Calculated properties

Hf2TaC2(10-1) surface (space group C2/c) by r2SCAN → E_ads(F) from r2SCAN -2.577 eV
Mn2B3 (space group Cmcm), (010) surface, no spin by r2SCAN → workfunction 4.79 eV
AlGeSe (space group R-3m) by r2SCAN → crystallographic density Dx 3.96 g/cm^3, energy relative to the most stable decomposition products 9 meV per atom, cohesive energy 3.92 eV/atom
AgInSeS(11-1) surface (space group Cc) by r²SCAN+rVV10 → surface energy σ 0.50 J m⁻²
ordered Hf0.5Zr0.5N(10-14) surface (space group R-3m) by RPBE (remark: on (10−14), O next to Hf, H to N) → final-state energy EFS for H2O dissociation (adjacent fragments, RPBE) -0.50 eV
TiTe5 (space group Cmcm) by rev-vdW-DF2 → enthalpy of formation -0.35 eV/atom
SrMg2Cu9 (space group P63/mmc) by r2SCAN → average volume per atom 14.8 Å³ per atom
magnesiochromite (MgCr2O4) by r²SCAN+U → enthalpy of formation -2.62 eV/atom [lab value: formation enthalpy = -1784 kJ/mol (298.15 K, assessed experimental thermochemistry)]